{"formula": "Mn2MoTi", "sg": "Fm-3m", "xc": "PET-OMat-S (machine-learned potential)", "remark": "without LO-TO splitting", "highest phonon wavenumber at q = 0 (without LO–TO splitting) [1/cm]": 274}
{"formula": "AlInSb2", "sg": "P-4m2", "case": "under +4.5% shear between [001] and [110]", "xc": "PBEsol+D3(BJ)", "remark": "without LO-TO splitting", "highest phonon wavenumber at q = 0 (without LO–TO splitting) [1/cm]": 320}
{"formula": "Sn2GeSi", "sg": "P3m1", "xc": "PET-OMat-S (machine-learned potential)", "remark": "without LO-TO splitting", "highest phonon wavenumber at q = 0 (without LO–TO splitting) [1/cm]": 321}
{"formula": "Ge7Sn", "sg": "P3m1", "case": "-3% (0001) biaxial strain", "xc": "GGA-PBE", "remark": "without LO-TO splitting", "highest phonon wavenumber at q = 0 (without LO–TO splitting) [1/cm]": 282, "expt.": "Ge0.875Sn0.125 (alloy, diamond cubic, biaxially strained, Fd-3m): highest zone-centre phonon 295 cm⁻¹ (film, 125 K, Raman spectroscopy)"}
{"formula": "CdY2Se4", "sg": "P3m1", "case": "1 GPa", "xc": "GGA-PBEsol", "remark": "without LO-TO splitting", "highest phonon wavenumber at q = 0 (without LO–TO splitting) [1/cm]": 320}
{"formula": "trigonal BaSi2", "sg": "P-3m1", "xc": "r²SCAN", "remark": "without LO-TO splitting", "highest phonon wavenumber at q = 0 (without LO–TO splitting) [1/cm]": 402, "expt.": "BaSi2 (orthorhombic, Pnma): highest zone-centre phonon 486 cm⁻¹ (film, Raman microscopy)"}
{"formula": "Mg3PdAu8", "sg": "P-4m2", "xc": "SevenNet-l3i5 (machine-learned potential)", "remark": "without LO-TO splitting", "highest phonon wavenumber at q = 0 (without LO–TO splitting) [1/cm]": 215}
{"formula": "PtS2", "sg": "P-3m1", "case": "-0.5% uniaxial strain along [11-20]", "xc": "MACE-MPA-0+D3(BJ) (machine-learned potential)", "remark": "doubtful: it relaxed to a cell whose proportions differ from the given one's by over 8%; without LO-TO splitting", "highest phonon wavenumber at q = 0 (without LO–TO splitting) [1/cm]": 325, "expt.": "PtS2 (P-3m1): highest zone-centre phonon 343 cm⁻¹ (film, Raman)"}
{"formula": "beta-MoSi2", "xc": "PET-OMAD-S (machine-learned potential)", "remark": "without LO-TO splitting", "highest phonon wavenumber at q = 0 (without LO–TO splitting) [1/cm]": 403, "expt.": "MoSi2 (I4/mmm): highest zone-centre phonon 440 cm⁻¹ (Raman scattering)"}
{"formula": "GeSi2", "sg": "P-3m1", "case": "+1% (0001) biaxial strain", "xc": "SevenNet-0 (machine-learned potential)", "remark": "without LO-TO splitting", "highest phonon wavenumber at q = 0 (without LO–TO splitting) [1/cm]": 390}
{"formula": "tiemannite (HgSe)", "xc": "r²SCAN", "remark": "without LO-TO splitting", "highest phonon wavenumber at q = 0 (without LO–TO splitting) [1/cm]": 116, "expt.": "highest zone-centre phonon 132 cm⁻¹ (far-infrared reflectivity)"}
{"formula": "sulvanite NbCu3Se4", "sg": "P-43m", "xc": "PBE+D3(BJ)-ATM", "remark": "without LO-TO splitting", "highest phonon wavenumber at q = 0 (without LO–TO splitting) [1/cm]": 310}
{"formula": "Zn2HgMg3O6", "sg": "Cm", "xc": "MACE-MPA-0 (machine-learned potential)", "remark": "without LO-TO splitting", "highest phonon wavenumber at q = 0 (without LO–TO splitting) [1/cm]": 572}
{"formula": "SnSi3", "sg": "P3m1", "case": "ε_[1-100] = +2.4%, uniaxial", "xc": "r²SCAN", "remark": "without LO-TO splitting", "highest phonon wavenumber at q = 0 (without LO–TO splitting) [1/cm]": 463}
{"formula": "Ge-III", "case": "ε_[110] = -1.2%, uniaxial", "xc": "GGA-PBE", "remark": "without LO-TO splitting", "highest phonon wavenumber at q = 0 (without LO–TO splitting) [1/cm]": 273, "expt.": "unstrained Ge (Fd-3m): highest zone-centre phonon 301 cm⁻¹ (Raman spectroscopy)"}
{"formula": "Bi2Pd3O2", "sg": "R-3m", "xc": "SevenNet-l3i5 (machine-learned potential)", "remark": "without LO-TO splitting", "highest phonon wavenumber at q = 0 (without LO–TO splitting) [1/cm]": 395}